First-principles data

We ran DFT-PBEsol on AgTlGeF6 in P312, #149 and found that its volume is 17.9 Å³/atom.

When Ga2AlN3 (gallium aluminum nitride) in I-4m2, #119 (-2.25% biaxial strain in the (110) plane) is calculated with mBEEF, the energy relative to the unstrained cell is 11.99 meV/atom and the mean in-plane stress, positive in tension is -7.507 GPa.

When Hf2TiZr6Ag3 in Cmmm is calculated with DFT-r2SCAN, the longest distance from Ti to its first shell of neighbours is 3.129 Å.

We ran SevenNet-0 (machine-learned potential) on LaRuCo2 in C2/m and found that its volume is 18.4 Å³/atom.

We ran DFT (LDA) on Zr2Ir intermetallic in I4/mcm, #140 and found that its density of states within about 0.2 eV of the Fermi level is 1.109 states/eV per atom.

When Ca6S5Se in C2/m, #12 is calculated with evGW0@r2SCAN, the calculated band gap is 4.45 eV.

We ran mBEEF on Cs2RuClBr5 in I4mm and found that its net moment is 0.22 μB/atom.

When Cs2K2Mg4SbAs3 in I4mm, #107 (+1.5% biaxial strain in the (001) plane) is calculated with DFT-HSE06, the strain normal to the (001) plane is -1.635 %.

We ran PET-MAD-S 1.6+D3(BJ) (machine-learned potential) on Fr3YF6 (francium yttrium fluoride) in I4/m, #87 and found that its energy of formation is -3.50 eV/atom.

We ran DFT-r2SCAN on SnHfSi2O8 in C2/m, #12 and found that its mean electron mass is 0.43 m_e.

We ran DFT-HSE06 on NiPdZn2As2 (nickel palladium zinc arsenide) in P-4m2, #115 and found that its density of states within about 0.2 eV of the Fermi level is 0.212 states/eV per atom.

We ran PET-OMat-S+D3(BJ) (machine-learned potential) on S in Cmme (at 1.5 GPa) (remark: doubtful: it relaxed to a cell whose proportions differ from the given one's by over 8%; without LO-TO splitting) and found that its top optical phonon is 741 cm-1. As measured, S (orthorhombic (rhombic), Fddd) at ambient pressure has a highest zone-centre phonon of 477 cm⁻¹ (100 K, Raman-active Ag internal mode, Raman scattering).

We ran r2SCAN+rVV10 on W2OF8 in C2/m (remark: doubtful: two programs disagree under rVV10) and found that its lattice constant a is 5.881 Å.

When Ti3Mg2 intermetallic in R-3m, #166 (-0.8% biaxial strain in the (0001) plane) is calculated with PBEsol+DMFT, the calculated band gap is 0.00 eV.

When Cd3Zr in P4/mmm is calculated with DFT-PBEsol, the volume is 20.4 Å³/atom. Experiment gives Cd3Zr (P4/mmm) a volume of 20.99 Å³/atom (diffraction).

When NbRuNiAl in I-4m2 (at 6 GPa) is calculated with DFT-r2SCAN, the lowest optical phonon at the zone centre (negative if imaginary) is 159.3 cm⁻¹.

We ran DFT-HSE06 on Li2TaBiO6 (lithium tantalum bismuth oxide) in R3, #146 and found that its volume is 10.9 Å³/atom.

We ran DFT-HSE06 on rock-salt lead selenide in Fm-3m, #225 (+3% shear strain between [110] and [001]) and found that its mean distance to the nearest neighbour is 3.086 Å, its shortest distance from Se to its first shell of neighbours is 3.086 Å and its longest distance from Se to its first shell of neighbours is 3.086 Å.

When TiCrSi3C5 in P3m1, #156 is calculated with DFT-r2SCAN (remark: without LO-TO splitting), the top optical phonon is 830 cm-1.

We ran r2SCAN+SOC on BaAl2Te4 (barium aluminum telluride) in Cccm, #66 and found that its mean electron mass is 0.34 m_e.

We ran Stillinger-Weber (force field) on Zn3SeTe2 in Cc, #9 and found that its bulk modulus is 69 GPa.

We ran SevenNet-0 (machine-learned potential) on BaHfAs2 in R-3m and found that its bulk modulus is 58 GPa.

We ran MS-B86bl on theta-Al2O3 in C2/m (-1.5% uniaxial strain along [010], other dimensions held) and found that its energy relative to the unstrained cell is 2.977 meV/atom and its uniaxial stress, positive in tension is -6.248 GPa.

When MgZrCo intermetallic in Cmcm, #63 (at 3 GPa) is calculated with EAM (force field) (remark: doubtful: it relaxed to a cell whose proportions differ from the given one's by over 8%), the lowest optical phonon at the zone centre (negative if imaginary) is 101.0 cm⁻¹.

When NiCuTe (nickel copper telluride) in F-43m, #216 (at 10 GPa) is calculated with PBEsol+DMFT, the largest lasting moment of a d shell in the paramagnet is 0.053 μB, the largest instantaneous moment of a d shell is 0.907 μB and the mass enhancement of the quasiparticles is 1.143.

When VZnGa2 intermetallic in P4/mmm, #123 is calculated with DFT-r2SCAN, the volume is 14.2 Å³/atom.

We ran DFT-PBEsol on cristobalite-type boron phosphate in I-4, #82 (at 12 GPa) and found that its elastic constant C33 is 236.5 GPa, its elastic constant C44 is 101.6 GPa, its Poisson's ratio (Hill average) is 0.220, its longitudinal speed of sound in a polycrystal is 7.847 km/s, its transverse speed of sound in a polycrystal is 4.700 km/s and its elastic Debye temperature is 744.2 K.

When LiO8 (lithium oxide) in F222, #22 is calculated with rVV10, the calculated band gap is 0.00 eV.

We ran r2SCAN+rVV10 on Cr3Al in Fm-3m (remark: doubtful) and found that its largest spin moment on one atom is 2.768 μB.

We ran HISS on HfBe2 intermetallic in P6/mmm, #191 and found that its calculated band gap is 0.00 eV.

When Sr2Al7GaS14 (strontium aluminum gallium sulfide) in P1, #1 is calculated with DFT-HSE06, the highest zone-centre vibration of the computed cell is 525.2 cm⁻¹ and the energy of mixing from SrGa4S7 and SrAl4S7 in the C2/c structure is -0.127 meV/atom.

When CdMg4S4Se in I-4m2, #119 (-4.5% biaxial strain in the (110) plane) is calculated with DFT-r2SCAN, the volume is 23.0 Å³/atom.